| crystal | symmetry | case | method | calculated band gap [eV] | experimental value |
|---|---|---|---|---|---|
| TaO2F | P4/mmm | +0.75% uniaxial strain along [110] | RPBE | 1.61 | unstrained TaO2F (perovskite-type with empty A site, Pm-3m): band gap = 4.1 eV (powder, diffuse reflectance) |
| rhombohedral KAsF6 | R-3 | -3% uniaxial strain along [11-20] | HSE06@PBE | 7.28 | - |